Calculated properties

r²SCAN gives MgLa2MoO6 (#148) a volume of 12.5 Å³ per atom.

PET-MAD-S 1.6 (machine-learned potential) predicts that AgF2H (#166) has a lowest optical phonon at the zone centre (negative if imaginary) of 114.2 cm⁻¹.

DD-RSH-CAM gives Y3Ga3In2N8 (#10) a calculated band gap of 2.22 eV.

r²SCAN gives Cu2HgGeS2Se2 (#42) (remark: doubtful: the gap is so narrow that the bands may be inverted) a mean electron mass of 0.07 electron masses.

PET-OMat-S (machine-learned potential) predicts that ordered Zr0.5Ti0.5N (#12) (-4.5% uniaxial strain along [100]) has a volume of 10.8 Å³ per atom.

PBEsol+DMFT predicts that FeBiO4 (I41/a) has a largest lasting moment of a d shell in the paramagnet of 3.074 μB and a largest instantaneous moment of a d shell of 3.354 μB.

r2SCAN+rVV10 gives orthorhombic antimony selenide a lattice constant a of 12.04 Å, a lattice constant b of 3.994 Å, a lattice constant c of 11.56 Å, a density of 5.742 g/cm³ and a mean distance to the nearest neighbour of 2.651 Å. Measurements on it find a = 11.788, b = 3.979, c = 11.635 Å (300 K, powder XRD, on the paper's own axes) and a density of 5.81 g/cm³ (300 K).

PBEsol predicts that GaSiGe2C3N (Pm) has a mean electron mass of 0.36 electron masses.

HSE06 predicts that Ta4Ge3P (#166) has a calculated band gap of 0.00 eV.

PBEsol predicts that Fe3CoPtNi7 (#47) (-0.5% biaxial strain in the (001) plane) has a longest distance from Fe to its first shell of neighbours of 2.570 Å and a strain normal to the (001) plane of 0.579 %.

HSE06 gives alpha-MoB2 (P6/mmm) (-1.5% biaxial strain in the (11-20) plane) a volume of 8.4 Å³ per atom. Measurements on unstrained MoB2 (P6/mmm) find a volume of 8.27 Å³/atom (diffraction).

LDA predicts that ZrSi (Cmmm) has a density of states within about 0.2 eV of the Fermi level of 0.462 states/eV per atom and a mean Fermi velocity of 4.871 10⁵ m/s.

BEEF-vdW gives Fe2Pt2Ni3 (#65) (-0.5% uniaxial strain along [100]) a density of states within about 0.2 eV of the Fermi level of 1.086 states/eV per atom, a spin polarisation near the Fermi level of -56.35 % and a largest spin moment on one atom of 2.655 μB.

HSE06 gives Cs2Rb2KCuSb2 (#166) (+2% biaxial strain in the (10-10) plane) a calculated band gap of 1.20 eV.

PET-OMat-S+D3(BJ) (machine-learned potential) predicts that tin(IV) fluoride (#15) (at 2 GPa) has a volume of 11.5 Å³ per atom. In the lab, SnF4 (I4/mmm) at ambient pressure shows a volume of 13.01 Å³/atom (diffraction).

PBEsol gives copper silver selenide (#194) a density of states within about 0.2 eV of the Fermi level of 0.043 states/eV per atom, an elastic constant C11 of 124.4 GPa, an elastic constant C12 of 137.2 GPa, an elastic constant C13 of 65.53 GPa, an elastic constant C33 of 63.05 GPa and an elastic constant C44 of -2.66 GPa.